Relaxed structures from a DFT study of Pd on Ge's site in GeO2 (P3121)

They can include metastable forms and reference structures, such as a clean host or a free molecule. Learned potentials proposed many of the starting structures, and made any amorphous part.

A periodic cell (Ge53O108Pd, charge -2), relaxed in r2SCAN with forces of up to 0.10 eV/Å left:
162
Lattice="7.4813 -4.3193 -11.3487 0 8.6387 -11.3487 7.4813 4.3193 11.3487" pbc="T T T"
O 8.016 2.489 -17.35
Ge 6.314 2.394 -16.974
O 5.691 3.984 -16.551
O 6.066 1.347 -15.567
O 3.693 5.72 -15.627
O 8.657 5.706 -15.555
Ge 7.154 0.028 -15.132
Ge 4.739 4.396 -15.127
Ge 9.71 4.381 -15.024
O 6.25 7.333 -14.705
O 11.228 7.317 -14.619
O 8.624 3.093 -14.518
O 8.192 0.408 -13.761
O 5.829 4.723 -13.78
O 10.759 4.715 -13.639
Ge 6.528 6.273 -13.32
Ge 8.834 1.943 -13.198
Ge 11.479 6.26 -13.221
O 8.201 6.028 -12.82
O 3.22 6.254 -12.825
O 5.544 1.751 -12.736
O 5.792 6.952 -11.881
O 8.03 2.594 -11.761
O 10.667 6.935 -11.801
Ge 4.077 7.04 -11.461
Ge 8.978 6.692 -11.375
Ge 6.339 2.41 -11.298
O 3.707 8.66 -10.957
O 5.694 3.987 -10.871
O 8.386 8.272 -10.883
O 8.248 -0.441 -10.849
O 10.772 3.78 -10.772
O 13.275 8.225 -10.836
O 8.614 -3.174 -10.052
O 3.731 5.907 -10.081
O 6.147 1.286 -9.954
O 13.556 5.515 -9.996
O 8.741 5.605 -10.004
O 11.079 1.082 -9.914
Pd 2.207 8.091 -9.758
Ge 7.212 -0.052 -9.493
Ge 4.652 4.504 -9.53
Ge 7.342 8.636 -9.505
Ge 12.259 8.614 -9.452
Ge 9.729 4.262 -9.447
O 6.32 7.285 -9.061
O 6.156 -1.359 -8.962
O 3.606 3.161 -9.038
O 11.184 7.3 -8.971
O 8.625 2.992 -8.937
O 0.648 7.286 -8.828
O 5.676 4.77 -8.116
O 8.317 9.005 -8.072
O 8.157 0.355 -8.049
O 10.714 4.676 -8.038
O 13.159 9.014 -7.994
Ge 3.816 2.081 -7.651
Ge 6.396 -2.4 -7.554
Ge 1.177 6.222 -7.565
Ge 11.343 6.25 -7.565
Ge 6.363 6.305 -7.594
O 3.562 8.484 -7.592
Ge 8.791 1.911 -7.549
O 2.888 5.988 -7.168
O 10.463 1.672 -7.053
O 5.473 1.82 -7.125
O 8.019 6.003 -7.06
O 8.053 -2.638 -7.039
O 13.002 6.009 -7.042
O 10.586 -1.795 -6.201
O 5.581 -1.655 -6.162
O 7.986 2.646 -6.163
O 12.968 2.593 -6.216
O 2.946 2.705 -6.248
O 5.533 7.023 -6.234
O 10.511 6.963 -6.178
Ge 3.756 7.105 -6.07
Ge 1.279 2.432 -5.754
Ge 8.925 -1.954 -5.662
Ge 3.903 -1.86 -5.681
Ge 11.312 2.373 -5.677
Ge 6.292 2.468 -5.701
Ge 8.837 6.742 -5.686
O 5.697 4.049 -5.259
O 3.244 -0.3 -5.212
O 8.332 -0.342 -5.215
O 0.622 3.973 -5.221
O 10.708 3.96 -5.205
O 8.216 8.313 -5.198
O 3.256 8.474 -5.065
O 3.655 5.932 -4.564
O 6.162 1.334 -4.353
O 11.167 1.333 -4.258
O 1.139 1.371 -4.349
O 8.692 5.707 -4.262
O 6.283 10.088 -4.205
Ge 4.583 4.586 -3.98
Ge 7.259 0.045 -3.866
Ge 12.246 0.025 -3.774
Ge 2.243 0.114 -3.81
Ge 9.726 4.364 -3.798
Ge 7.304 8.737 -3.738
O 3.631 3.196 -3.396
O 8.691 3.035 -3.302
O 13.617 3.004 -3.287
O 11.166 7.402 -3.267
O 6.211 7.479 -3.202
O 3.292 0.567 -2.48
O 5.629 4.817 -2.545
O 8.228 0.417 -2.43
O 13.251 0.388 -2.373
O 10.758 4.734 -2.416
O 8.44 9.077 -2.426
Ge 3.873 2.156 -1.976
Ge 13.916 1.949 -1.896
Ge 8.879 1.963 -1.91
Ge 6.327 6.287 -1.912
Ge 11.363 6.304 -1.9
Ge 8.994 10.665 -1.884
O 0.644 1.781 -1.501
O 5.555 1.84 -1.512
O 10.549 1.704 -1.42
O 3.025 5.975 -1.387
O 8.005 6.007 -1.431
O 5.678 10.367 -1.412
O 3.047 2.79 -0.554
O 13.068 2.609 -0.486
O 8.048 2.657 -0.519
O 10.498 6.952 -0.506
O 5.525 6.818 -0.435
O 8.143 11.181 -0.424
Ge 1.444 2.278 0.035
Ge 6.368 2.376 -0.045
Ge 11.395 2.361 -0.014
Ge 8.823 6.7 -0.028
Ge 3.867 6.51 0.076
Ge 6.464 10.98 0.064
O 5.698 3.886 0.55
O 10.751 3.928 0.469
O 8.176 8.239 0.505
O 6.303 1.316 1.357
O 11.203 1.287 1.369
O 8.655 5.613 1.351
Ge 9.733 4.323 1.857
Ge 7.145 8.553 1.915
Ge 4.632 4.051 1.96
O 6.103 7.186 2.325
O 3.732 2.612 2.43
O 8.711 2.993 2.375
O 10.74 4.797 3.221
O 5.627 4.567 3.337
O 8.106 8.887 3.352
Ge 6.274 6.15 3.743
Ge 8.893 1.951 3.788
Ge 3.923 1.547 3.878
O 7.955 5.961 4.233
O 5.654 1.684 4.3
O 10.576 1.761 4.261
O 8.097 2.663 5.193
Ge 6.414 2.437 5.681
O 5.771 4.005 6.164
O 8.696 3.12 8.107

A periodic cell (Ge53O108Pd, charge +4, atomic moments summing to 1.7 μB), relaxed in r2SCAN with forces of up to 0.20 eV/Å left:
162
Lattice="7.4813 -4.3193 -11.3487 0 8.6387 -11.3487 7.4813 4.3193 11.3487" pbc="T T T"
O 7.938 2.438 -17.513
Ge 6.239 2.383 -17.009
O 5.674 3.973 -16.601
O 3.725 5.735 -15.661
O 8.593 5.652 -15.625
O 6.233 1.382 -15.521
Ge 4.694 4.356 -15.17
Ge 7.2 0.005 -15.13
Ge 9.681 4.366 -15.121
O 8.681 2.954 -14.678
O 6.182 7.327 -14.724
O 11.199 7.244 -14.603
O 5.827 4.655 -13.844
O 8.298 0.322 -13.654
O 10.711 4.649 -13.72
Ge 6.517 6.209 -13.407
Ge 8.836 2.084 -13.172
Ge 11.403 6.193 -13.196
O 3.045 5.982 -12.914
O 8.175 6.022 -12.859
O 5.484 1.698 -12.773
O 7.944 -2.431 -12.738
Ge 8.779 -0.981 -12.253
O 7.902 2.752 -11.865
O 5.691 6.775 -11.935
O 10.597 6.898 -11.791
Ge 3.986 6.592 -11.596
Ge 6.234 2.436 -11.361
Ge 8.906 6.679 -11.387
Ge 11.321 2.346 -11.269
O 3.766 8.387 -11.204
O 8.316 -0.046 -10.882
O 5.578 4.011 -10.927
O 8.264 8.253 -10.888
O 10.671 3.917 -10.839
O 13.263 8.261 -10.849
O 6.084 1.369 -9.96
O 8.599 5.644 -9.992
O 3.704 5.863 -10.004
O 11.067 1.249 -9.903
O 13.802 5.732 -9.79
Ge 7.2 0.085 -9.499
Ge 9.633 4.316 -9.46
Ge 4.623 4.408 -9.501
Ge 7.355 8.648 -9.455
Ge 12.232 8.647 -9.462
O 1.709 8.674 -9.483
Pd 4.223 8.659 -9.46
O 6.337 -1.401 -9.138
O 8.603 2.976 -8.981
O 3.583 3.086 -9.014
O 11.197 7.311 -8.97
O 1.093 7.753 -8.977
O 6.104 7.473 -8.897
O 8.171 0.388 -8.066
O 10.625 4.691 -8.054
O 5.656 4.762 -8.118
O 13.266 9.032 -8.076
O 8.268 9.039 -8.025
O 3.747 8.918 -7.72
Ge 6.411 -2.341 -7.634
Ge 8.82 1.949 -7.559
Ge 3.839 1.99 -7.648
Ge 11.29 6.243 -7.571
Ge 6.308 6.275 -7.541
O 8.089 -2.568 -7.11
O 10.484 1.674 -7.052
O 5.498 1.782 -7.122
O 7.989 6.073 -7.127
O 12.917 5.881 -6.98
O 2.967 5.771 -6.821
Ge 1.293 5.311 -6.661
O 5.584 -1.582 -6.266
O 2.948 2.709 -6.281
O 8.004 2.661 -6.166
O 5.455 7.009 -6.189
O 10.476 6.981 -6.188
O 12.966 2.634 -6.139
O 10.52 -1.634 -6.003
Ge 3.93 -1.86 -5.723
Ge 1.356 2.249 -5.74
Ge 6.323 2.448 -5.707
Ge 8.814 6.721 -5.688
Ge 8.795 -1.883 -5.648
Ge 11.288 2.378 -5.644
Ge 3.845 6.701 -5.568
O 0.816 4.01 -5.263
O 3.237 -0.314 -5.2
O 8.217 -0.294 -5.196
O 10.664 3.946 -5.169
O 5.706 4.036 -5.239
O 3.154 8.274 -5.202
O 8.132 8.268 -5.205
O 6.116 1.393 -4.3
O 8.592 5.651 -4.306
O 11.141 1.311 -4.238
O 1.205 1.378 -4.236
O 6.181 9.974 -4.192
O 3.696 5.7 -4.126
Ge 2.207 -0.035 -3.798
Ge 7.179 0.078 -3.815
Ge 4.752 4.329 -3.787
Ge 9.634 4.331 -3.787
Ge 7.178 8.584 -3.756
Ge 12.174 -0.021 -3.743
O 13.725 2.94 -3.394
O 3.702 2.951 -3.447
O 8.593 3.01 -3.267
O 6.112 7.273 -3.265
O 11.143 7.346 -3.324
O 8.6 11.638 -3.295
O 3.162 0.378 -2.369
O 8.147 0.388 -2.375
O 10.664 4.71 -2.405
O 8.231 8.946 -2.384
O 13.161 0.356 -2.314
O 5.712 4.622 -2.338
Ge 3.85 1.952 -2.004
Ge 8.821 1.937 -1.887
Ge 13.729 1.944 -1.901
Ge 6.323 6.212 -1.864
Ge 11.288 6.276 -1.921
Ge 8.802 10.535 -1.922
O 5.459 1.647 -1.379
O 10.482 1.678 -1.385
O 8.002 5.992 -1.403
O 2.95 5.948 -1.289
O 5.576 10.229 -1.309
O 2.974 2.885 -0.751
O 12.922 2.777 -0.591
O 10.481 6.981 -0.515
O 8.081 11.214 -0.465
O 7.995 2.581 -0.446
O 5.497 6.873 -0.447
Ge 6.315 2.382 -0.028
Ge 11.294 2.416 -0.001
Ge 8.817 6.704 -0.009
Ge 6.401 10.994 0.055
O 5.659 3.895 0.544
O 10.626 3.967 0.481
O 8.161 8.264 0.494
O 6.112 1.192 1.333
O 11.203 1.351 1.4
O 8.603 5.677 1.413
Ge 4.629 4.249 1.929
Ge 9.636 4.338 1.89
Ge 7.189 8.569 1.926
O 3.703 2.799 2.431
O 8.602 3.009 2.421
O 6.078 7.286 2.396
O 10.674 4.737 3.268
O 8.305 8.714 3.307
O 5.583 4.644 3.357
Ge 8.907 1.978 3.821
Ge 6.235 6.22 3.796
Ge 3.975 2.077 4.025
O 10.597 1.755 4.225
O 7.905 5.906 4.297
O 5.678 1.88 4.367
O 8.168 2.638 5.286
Ge 6.511 2.449 5.834
O 5.821 4.003 6.275

A periodic cell (Ge23O48Pd, charge -4), relaxed in r2SCAN with forces of up to 0.17 eV/Å left:
72
Lattice="-4.9875 -8.6387 0 -9.9751 0 0 0 0 -11.3487" pbc="T T T"
Ge -10.829 -1.903 -11.266
Ge -3.645 -6.314 -11.13
O -9.281 -4.692 -10.86
O -4.302 -4.654 -10.926
O -1.603 -0.34 -10.918
O -6.234 -2.694 -10.152
O -8.644 -7.268 -9.982
O -11.271 -3.009 -9.981
O -14.006 -7.262 -9.755
Ge -5.306 -4.09 -9.602
Ge -7.593 -8.595 -9.517
Ge -10.242 -4.331 -9.388
O -11.428 -5.523 -8.953
O -6.415 -5.353 -9.003
O -9.026 -1.571 -9.04
O -3.633 -1.268 -8.98
Pd -12.794 -8.535 -8.675
O -4.315 -3.808 -8.166
O -6.625 -8.118 -8.143
O -9.169 -4.114 -8.027
Ge -11.443 -6.893 -7.758
Ge -6.177 -6.483 -7.657
O -6.875 -1.337 -7.687
Ge -8.4 -2.497 -7.635
Ge -3.607 -2.319 -7.556
O -9.69 -7.04 -7.218
O -4.556 -6.668 -7.041
O -1.987 -2.719 -7.003
O -7.18 -3.372 -6.519
O -7.142 -6.153 -6.227
O -11.965 -6.015 -6.202
O -9.38 -1.849 -6.201
O -4.517 -1.667 -6.215
Ge -6.291 -1.919 -5.958
Ge -8.852 -6.352 -5.847
Ge -3.639 -6.113 -5.65
Ge -10.992 -2.118 -5.637
O -6.857 -0.319 -5.331
O -4.214 -4.519 -5.178
O -1.64 -0.509 -5.203
O -9.433 -4.861 -5.131
O -8.84 -7.447 -4.438
O -13.859 -7.236 -4.289
O -11.274 -3.14 -4.2
O -6.115 -2.622 -4.218
Ge -12.799 -8.613 -3.923
Ge -7.656 -8.607 -3.884
Ge -5.191 -4.023 -3.782
Ge -10.302 -4.532 -3.625
O -8.864 -1.298 -3.367
O -6.188 -5.405 -3.281
O -3.608 -1.296 -3.238
O -11.255 -5.829 -2.973
O -11.725 -8.402 -2.563
O -6.658 -8.064 -2.532
O -9.086 -3.972 -2.436
O -4.056 -3.876 -2.422
Ge -8.483 -2.371 -2.01
Ge -6.006 -6.539 -1.941
Ge -3.364 -2.361 -1.858
Ge -11.162 -7.094 -1.524
O -6.798 -2.526 -1.508
O -9.381 -6.98 -1.392
O -1.685 -2.542 -1.381
O -4.418 -6.911 -1.313
O -6.924 -5.895 -0.565
O -9.209 -1.687 -0.543
O -4.238 -1.711 -0.485
O -11.992 -5.996 -0.405
Ge -5.998 -1.582 -0.198
O -11.332 -8.52 -0.07
Ge -8.573 -6.206 -0.039

A periodic cell (Ge23O48Pd, charge -4), relaxed in r2SCAN with forces of up to 0.18 eV/Å left:
72
Lattice="-4.9875 -8.6387 0 -9.9751 0 0 0 0 -11.3487" pbc="T T T"
Ge -13.362 -6.331 -11.281
Ge -8.45 -6.337 -11.312
Ge -11.062 -2.181 -11.237
Ge -6.161 -1.909 -11.17
O -4.175 -4.747 -10.931
O -1.657 -0.583 -10.777
O -9.178 -4.85 -10.731
O -6.757 -0.372 -10.704
O -8.653 -7.481 -10.001
O -11.369 -3.373 -9.974
O -6.21 -3.211 -9.993
Pd -13.438 -8.135 -9.906
Ge -5.294 -4.711 -9.523
Ge -2.672 -0.165 -9.396
O -4.93 -6.777 -9.333
Ge -10.259 -4.611 -9.337
O -9.163 -1.343 -9.052
O -3.739 -1.51 -9.031
O -11.188 -6.051 -8.892
O -6.709 -5.359 -8.615
O -4.217 -4.169 -8.141
O -9.384 -3.996 -7.956
O -6.813 -8.352 -7.936
Ge -5.938 -6.781 -7.761
Ge -8.737 -2.33 -7.727
Ge -3.687 -2.588 -7.628
O -6.417 -0.138 -7.487
Ge -11.058 -7.072 -7.401
O -7.106 -2.642 -7.105
O -9.324 -6.922 -7.042
O -2.018 -2.74 -7.049
O -4.435 -7.196 -6.837
O -4.465 -1.766 -6.277
O -11.914 -6.081 -6.176
O -9.474 -1.756 -6.174
O -6.71 -6.227 -6.139
Ge -6.221 -1.518 -6.068
Ge -8.39 -6.245 -5.729
Ge -1.157 -1.995 -5.705
Ge -13.584 -6.278 -5.617
O -9.026 -4.671 -5.211
O -4.185 -4.652 -5.23
O -1.757 -0.454 -5.121
O -6.665 -0.184 -4.973
O -6.276 -2.736 -4.54
O -8.679 -7.237 -4.272
O -11.228 -3.084 -4.3
O -13.729 -7.201 -4.1
Ge -5.296 -4.051 -3.975
Ge -10.106 -4.366 -3.865
Ge -7.648 -8.542 -3.718
Ge -12.713 -8.558 -3.614
O -11.072 -5.754 -3.387
O -6.284 -5.388 -3.303
O -8.782 -1.257 -3.159
O -3.735 -1.149 -3.128
O -4.257 -3.785 -2.55
O -6.555 -8.067 -2.426
O -9.153 -3.974 -2.426
O -11.687 -8.215 -2.22
Ge -5.915 -6.478 -1.952
Ge -10.958 -6.652 -1.862
Ge -8.523 -2.429 -1.855
Ge -3.647 -2.323 -1.805
O -4.262 -6.754 -1.498
O -9.276 -6.951 -1.407
O -6.861 -2.608 -1.363
O -1.963 -2.634 -1.367
O -11.775 -5.741 -0.621
O -6.81 -5.971 -0.486
O -9.413 -1.942 -0.425
O -4.474 -1.669 -0.414

A periodic cell (Ge53O108Pd, charge -3, atomic moments summing to 0.9 μB), relaxed in r2SCAN with forces of up to 0.19 eV/Å left:
162
Lattice="7.4813 -4.3193 -11.3487 0 8.6387 -11.3487 7.4813 4.3193 11.3487" pbc="T T T"
O 5.642 4.925 -19.183
O 8.139 2.523 -17.421
Ge 6.462 2.387 -16.983
O 5.786 3.952 -16.52
O 6.211 1.357 -15.56
O 8.738 5.613 -15.583
O 3.748 5.692 -15.604
Ge 7.267 0.026 -15.104
Ge 4.772 4.333 -15.134
Ge 9.793 4.287 -15.094
O 6.295 7.253 -14.674
O 11.199 7.322 -14.596
O 8.694 3.028 -14.544
O 8.261 0.39 -13.695
O 5.79 4.67 -13.731
O 10.856 4.679 -13.738
Ge 8.858 1.951 -13.158
Ge 6.432 6.234 -13.235
Ge 11.504 6.241 -13.217
O 3.087 6.097 -12.767
O 5.569 1.753 -12.71
O 8.1 5.97 -12.742
O 5.635 6.961 -11.86
O 8.025 2.715 -11.793
O 10.591 6.87 -11.84
Ge 3.891 7.078 -11.495
Ge 8.923 6.704 -11.366
Ge 6.339 2.519 -11.312
Ge 8.807 -1.903 -11.193
Ge 13.902 6.79 -11.249
O 12.898 8.273 -11.218
O 8.18 -0.234 -10.905
O 5.647 4.086 -10.914
O 8.268 8.267 -10.876
O 10.742 3.927 -10.814
O 13.482 5.412 -10.176
O 3.702 6.01 -10.034
O 11.185 1.309 -9.861
O 6.184 1.493 -9.891
O 8.734 5.704 -9.92
O 8.351 -2.692 -9.732
Ge 4.618 4.58 -9.551
Ge 7.221 0.119 -9.473
O 14.444 7.763 -9.505
Ge 7.274 8.622 -9.457
Ge 12.641 8.632 -9.451
Ge 9.769 4.374 -9.414
O 3.607 3.215 -9.008
O 11.459 7.365 -8.971
O 6.078 -1.078 -8.877
O 8.686 3.087 -8.9
O 6.201 7.341 -8.921
Pd 1.227 8.407 -8.945
O 3.019 8.847 -8.188
O 3.317 0.511 -8.145
O 5.677 4.759 -8.136
O 8.316 8.952 -8.073
O 8.219 0.46 -8.044
O 10.765 4.766 -8.019
Ge 1.443 6.434 -7.672
Ge 3.872 2.107 -7.648
Ge 11.452 6.334 -7.569
Ge 6.347 -2.16 -7.508
Ge 8.843 2.01 -7.514
Ge 6.337 6.268 -7.526
O 5.534 1.832 -7.122
O 8.015 5.98 -7.057
O 5.417 10.149 -7.149
O 7.995 -2.451 -6.978
O 10.515 1.74 -7.031
O 3.023 5.852 -7.012
O 13.072 5.983 -6.987
O 10.528 10.282 -7.02
O 10.576 -1.834 -6.161
O 3.055 2.638 -6.166
O 13.064 2.584 -6.162
O 10.531 6.999 -6.201
O 5.508 -1.466 -6.103
O 7.999 2.69 -6.115
O 5.509 6.827 -6.08
Ge 3.863 -1.893 -5.672
Ge 1.382 2.409 -5.675
Ge 8.876 6.698 -5.692
Ge 8.923 -1.915 -5.592
Ge 6.316 2.406 -5.65
Ge 11.397 2.384 -5.647
Ge 3.831 6.499 -5.59
O 2.994 -0.412 -5.326
O 0.762 3.972 -5.18
O 10.781 3.957 -5.158
O 8.193 8.239 -5.189
O 8.409 -0.315 -5.066
O 3.262 8.115 -5.141
O 5.604 3.88 -5.034
O 6.182 1.261 -4.317
O 1.131 1.355 -4.278
O 8.721 5.639 -4.281
O 6.114 9.893 -4.318
O 11.225 1.326 -4.248
O 3.639 5.491 -4.143
Ge 2.15 -0.009 -3.828
Ge 7.272 0.014 -3.754
Ge 12.261 -0.036 -3.807
Ge 9.759 4.317 -3.764
Ge 7.207 8.626 -3.768
Ge 4.593 4.096 -3.568
O 8.757 2.966 -3.252
O 13.718 3.003 -3.289
O 11.193 7.331 -3.294
O 8.577 11.643 -3.277
O 6.178 7.295 -3.248
O 3.665 2.754 -2.987
O 3.378 0.189 -2.612
O 13.379 0.361 -2.513
O 10.775 4.701 -2.376
O 8.292 9.005 -2.43
O 8.206 0.398 -2.308
O 5.744 4.622 -2.314
Ge 13.942 1.914 -1.909
Ge 6.356 6.2 -1.876
Ge 11.387 6.276 -1.89
Ge 8.875 10.585 -1.884
Ge 8.908 1.936 -1.818
Ge 3.781 1.518 -1.497
O 8.048 5.995 -1.423
O 5.704 10.392 -1.436
O 5.559 1.623 -1.332
O 10.552 1.606 -1.3
O 0.623 1.7 -1.343
O 3.045 6.017 -1.309
O 13.068 2.639 -0.558
O 8.046 2.683 -0.473
O 10.535 6.932 -0.496
O 2.983 2.676 -0.397
O 5.57 6.885 -0.45
O 8.119 11.198 -0.421
O 3.493 0.133 -0.051
Ge 6.379 2.372 0.019
Ge 8.861 6.678 -0.011
Ge 11.459 2.297 0.067
Ge 3.906 6.676 0.082
O 5.719 3.92 0.541
O 10.763 3.879 0.467
O 8.259 8.235 0.497
O 8.684 5.582 1.358
O 11.465 1.347 1.525
O 6.28 1.361 1.464
Ge 4.702 4.245 1.946
Ge 9.783 4.303 1.864
Ge 7.196 8.654 1.858
O 3.626 2.957 2.429
O 8.761 2.984 2.417
O 6.214 7.28 2.387
O 8.215 9.161 3.194
O 5.753 4.642 3.316
Ge 3.709 1.713 3.696
Ge 8.878 1.895 3.8
Ge 6.394 6.216 3.771
O 8.074 6.025 4.258
O 7.912 2.531 5.126
Ge 6.229 2.257 5.573
O 5.662 3.851 6.075

A periodic cell (Ge23O48Pd, charge -3, atomic moments summing to 0.9 μB), relaxed in r2SCAN with forces of up to 0.27 eV/Å left:
72
Lattice="-4.9875 -8.6387 0 -9.9751 0 0 0 0 -11.3487" pbc="T T T"
Ge -8.581 -6.236 -11.333
Ge -6.129 -1.759 -11.305
Ge -13.479 -6.323 -11.108
O -1.804 -0.444 -10.905
O -6.634 -0.176 -10.907
O -9.201 -4.675 -10.813
O -4.223 -4.711 -10.795
O -8.755 -7.341 -9.979
O -11.315 -3.071 -9.992
O -6.282 -2.924 -9.983
Pd -13.279 -8.211 -9.844
O -5.002 -7.189 -9.478
Ge -5.325 -4.305 -9.476
Ge -2.759 -0.055 -9.468
Ge -10.218 -4.327 -9.396
O -8.93 -1.477 -9.167
O -11.282 -5.649 -8.972
O -3.815 -1.389 -9.003
O -6.554 -5.351 -8.781
O -11.931 -8.267 -8.116
O -4.26 -3.969 -8.065
O -6.908 -8.317 -7.98
O -9.266 -3.952 -7.971
Ge -5.912 -6.808 -7.893
Ge -8.57 -2.312 -7.725
Ge -11.19 -6.804 -7.607
Ge -3.623 -2.413 -7.579
O -9.488 -6.997 -7.12
O -6.915 -2.598 -7.126
O -1.944 -2.629 -7.083
O -4.39 -7.016 -6.974
O -6.791 -6.226 -6.315
O -11.9 -5.953 -6.184
O -9.345 -1.707 -6.216
O -4.43 -1.71 -6.166
Ge -8.456 -6.345 -5.851
Ge -3.59 -6.212 -5.669
Ge -10.999 -1.974 -5.721
Ge -6.128 -1.91 -5.725
O -9.012 -4.769 -5.224
O -4.211 -4.634 -5.168
O -6.69 -0.33 -5.178
O -1.614 -0.437 -5.117
O -8.692 -7.353 -4.387
O -11.143 -3.093 -4.36
O -6.305 -2.967 -4.305
O -13.699 -7.22 -4.205
Ge -10.081 -4.415 -3.88
Ge -12.682 -8.583 -3.775
Ge -7.656 -8.626 -3.783
Ge -5.251 -4.285 -3.79
O -11.141 -5.712 -3.363
O -6.235 -5.641 -3.264
O -8.729 -1.299 -3.325
O -3.728 -1.306 -3.282
O -9.129 -3.957 -2.45
O -11.673 -8.24 -2.375
O -6.688 -8.215 -2.362
O -4.256 -3.903 -2.389
Ge -11.103 -6.648 -1.851
Ge -8.54 -2.38 -1.934
Ge -3.605 -2.358 -1.862
Ge -6.008 -6.669 -1.825
O -9.413 -6.894 -1.397
O -6.886 -2.563 -1.39
O -1.919 -2.621 -1.435
O -4.38 -6.911 -1.277
O -11.96 -5.756 -0.626
O -9.432 -1.692 -0.577
O -6.927 -5.95 -0.496
O -4.42 -1.665 -0.481
Ge -11.065 -1.986 -0.004

A periodic cell (Ge53O108Pd, charge -3, atomic moments summing to 0.9 μB), relaxed in r2SCAN with forces of up to 0.15 eV/Å left:
162
Lattice="7.4813 -4.3193 -11.3487 0 8.6387 -11.3487 7.4813 4.3193 11.3487" pbc="T T T"
O 8.096 2.47 -17.389
Ge 6.407 2.367 -16.988
O 5.773 3.952 -16.54
O 6.115 1.325 -15.579
O 3.748 5.695 -15.642
O 8.695 5.609 -15.535
Ge 7.177 0 -15.105
Ge 4.782 4.361 -15.14
Ge 9.721 4.267 -15.013
O 6.308 7.239 -14.709
O 11.217 7.279 -14.591
O 8.616 3.01 -14.482
O 8.17 0.365 -13.698
O 5.804 4.688 -13.741
O 10.776 4.648 -13.639
Ge 6.471 6.247 -13.255
Ge 11.461 6.206 -13.204
Ge 8.814 1.896 -13.129
O 8.147 5.987 -12.754
O 3.163 6.191 -12.766
O 5.524 1.747 -12.701
O 5.712 6.994 -11.873
O 10.643 6.883 -11.79
O 8 2.631 -11.74
Ge 3.971 7.164 -11.478
Ge 6.307 2.464 -11.282
Ge 8.955 6.675 -11.344
Ge 8.824 -1.952 -11.238
O 8.163 -0.302 -10.901
O 5.672 4.054 -10.896
O 13.238 8.249 -10.866
O 8.386 8.268 -10.858
O 10.765 3.81 -10.765
O 3.771 6.051 -10.057
O 13.62 5.608 -9.953
O 8.398 -2.93 -9.893
O 11.152 1.136 -9.865
O 6.117 1.385 -9.9
O 8.741 5.615 -9.949
Ge 4.655 4.619 -9.551
Ge 7.18 0.028 -9.486
Ge 7.36 8.643 -9.466
Ge 12.262 8.638 -9.453
Ge 9.747 4.277 -9.414
O 3.614 3.267 -9.029
O 6.34 7.305 -8.998
Pd 2.352 8.911 -8.965
O 6.111 -1.261 -8.931
O 8.662 2.994 -8.905
O 0.991 7.25 -8.886
O 11.205 7.319 -8.945
O 3.299 0.564 -8.162
O 5.707 4.789 -8.136
O 8.363 9.016 -8.062
O 8.16 0.373 -8.045
O 10.749 4.688 -8.017
O 13.217 9.042 -8.033
Ge 3.858 2.163 -7.663
Ge 6.441 -2.364 -7.589
Ge 1.339 6.194 -7.587
Ge 8.812 1.913 -7.517
Ge 6.382 6.304 -7.549
Ge 11.383 6.262 -7.545
O 3.849 8.242 -7.548
Ge 3.897 10.05 -7.515
O 5.509 1.851 -7.137
O 8.064 6.015 -7.07
O 8.063 -2.657 -7.008
O 10.484 1.662 -7.026
O 2.97 5.766 -7.019
O 13.046 6.012 -7.045
O 5.613 -1.664 -6.175
O 13.011 2.578 -6.184
O 3.005 2.69 -6.206
O 10.653 -1.987 -6.128
O 7.999 2.637 -6.13
O 5.607 6.827 -6.065
O 10.548 6.954 -6.149
Ge 3.835 6.781 -5.844
Ge 3.94 -1.898 -5.71
Ge 11.355 2.343 -5.653
Ge 1.333 2.426 -5.735
Ge 6.308 2.402 -5.661
Ge 8.868 6.722 -5.671
Ge 8.978 -2.041 -5.631
O 3.178 -0.364 -5.333
O 8.433 -0.416 -5.17
O 10.755 3.927 -5.166
O 0.668 3.952 -5.179
O 8.241 8.283 -5.166
O 5.65 3.907 -5.094
O 3.235 8.243 -5.05
O 6.202 1.198 -4.378
O 3.675 5.687 -4.344
O 8.704 5.662 -4.267
O 11.191 1.289 -4.246
O 6.245 10.021 -4.238
Ge 2.227 0.03 -3.892
Ge 7.316 -0.047 -3.852
Ge 12.254 -0.036 -3.765
Ge 9.738 4.329 -3.782
Ge 4.551 4.285 -3.734
Ge 7.28 8.693 -3.732
O 8.709 2.988 -3.302
O 13.623 2.979 -3.273
O 11.193 7.367 -3.299
O 8.669 11.678 -3.32
O 6.196 7.418 -3.212
O 3.676 2.898 -3.108
O 3.374 0.303 -2.613
O 8.249 0.371 -2.404
O 13.262 0.352 -2.371
O 5.676 4.708 -2.405
O 10.744 4.728 -2.388
O 8.38 9.057 -2.397
Ge 8.88 1.93 -1.898
Ge 13.906 1.919 -1.88
Ge 6.313 6.244 -1.904
Ge 11.354 6.306 -1.898
Ge 8.967 10.654 -1.905
Ge 3.82 1.712 -1.64
O 5.591 1.721 -1.42
O 10.557 1.697 -1.412
O 0.618 1.754 -1.429
O 8.003 6.012 -1.433
O 5.66 10.329 -1.386
O 3.004 5.947 -1.314
O 8.076 2.647 -0.504
O 13.054 2.599 -0.482
O 2.978 2.749 -0.465
O 10.483 6.99 -0.524
O 8.12 11.273 -0.484
O 5.519 6.857 -0.447
O 3.593 0.216 -0.044
Ge 6.398 2.373 -0.01
Ge 11.382 2.374 -0.004
Ge 8.809 6.731 -0.042
Ge 6.471 11.019 0.045
Ge 3.879 6.537 0.106
O 10.753 3.949 0.469
O 8.153 8.271 0.483
O 5.747 3.901 0.559
O 8.66 5.652 1.347
O 6.327 1.332 1.411
O 11.187 1.302 1.383
Ge 9.751 4.375 1.862
Ge 7.181 8.609 1.931
Ge 4.697 4.083 1.985
O 8.745 3.039 2.404
O 6.109 7.263 2.354
O 3.768 2.694 2.484
O 5.731 4.604 3.334
O 8.164 8.881 3.357
Ge 6.328 6.197 3.745
Ge 8.918 1.966 3.796
O 10.6 1.709 4.246
O 8.014 6.011 4.219
O 5.647 1.638 4.252
O 8.076 2.635 5.191
Ge 6.382 2.372 5.645
O 5.757 3.941 6.164
O 8.624 5.649 6.987
